DFT results

crystal, symmetry, system, theory, atomic volume [Å3/atom], measured
GeGa2Te4, R-3m, at 1.5 GPa, rev-vdW-DF2, 26.0, -
orthorhombic ordered Sn0.25Si0.25Ge0.5, "Pmm2, orthorhombic", (010) plane strained biaxially by -1%, GFN1-xTB (tight binding), 25.4, -
monoclinic Mo3TaS6Se2, "Pm, monoclinic", (001) plane strained biaxially by -2%, PBE+D3(BJ), 17.6, -
Bi2TiAlO6, I4/m, at 12 GPa, LDA, 10.5, -
trigonal ordered Sn0.25Si0.75O2, "P3, trigonal", -, rigid-ion Morse (force field), 18.5, -
BaSiO3, Amm2, +1% biaxial strain in the (001) plane, MACE-MPA-0 (machine-learned potential), 14.2, -
zinc-blende HfN, -, -, PET-OMAD-S (machine-learned potential), 14.4, HfN (Fm-3m): volume = 11.53 Å³/atom (diffraction)
tetragonal AlTlH4, "I4/mcm, tetragonal", -, r²SCAN, 11.8, -